DFT results

r2SCAN50 gives Ga3AlPSb3 (Pmm2) a calculated bandgap of 2.82 eV.

HSE06 predicts that Sc2RuGa (P4/mmm) (under 1.5 GPa) has a cell volume per atom of 17.3 Å³ per atom.

r2SCAN predicts that LuInC3N6 (R3) has a hole effective mass m_h* harmonically averaged over directions of 1.474 m0, a highest Γ-point phonon frequency of the simulation cell of 2099 cm⁻¹ and a mixing enthalpy with respect to R32 Lu2C3N6 and R32 In2C3N6 of 0.373 meV per atom.

OFR2 gives Y3SiC (Pm-3m) (at the lattice parameters of Sc3SiC) a calculated bandgap of 0.00 eV.

r2SCAN gives HgPb3Se3Te (R3m) (under 6 GPa) (remark: without LO-TO splitting) a highest optical phonon frequency at Γ of 160 cm⁻¹.

r2SCAN+rVV10 gives Ni2Cd3 (P-3m1) a cell volume per atom of 16.9 Å³ per atom.

r2SCAN predicts that SrZrO3 (P2_1/m) has a highest Γ-point phonon frequency of the simulation cell of 767.3 cm⁻¹.

HISS gives Ga2SbS (C2/m) a calculated bandgap of 0.00 eV.

HSE06 predicts that Y3Ru2In (P4/mmm) (-1% biaxial strain in the (110) plane) has a calculated bandgap of 0.00 eV.

optB88-vdW gives calcium ferrite-type SrIn2O4 (uniaxially strained by -1.2% along [001]) a calculated smallest direct gap of 2.043 eV. In the lab, unstrained SrIn2O4 (orthorhombic, Pnma) shows a band gap of 3.8 eV (powder, UV-vis diffuse reflectance).

OFR2 gives TaV3 (Fm-3m) a D(E) averaged from about 0.2 eV below to about 0.2 eV above E_F of 1.745 states/eV per atom and an avg. Fermi velocity v_F of 3.745 10⁵ m/s.

SOGGA11 gives BaRhZn2 (R3m) a cell volume per atom of 25.7 Å³ per atom.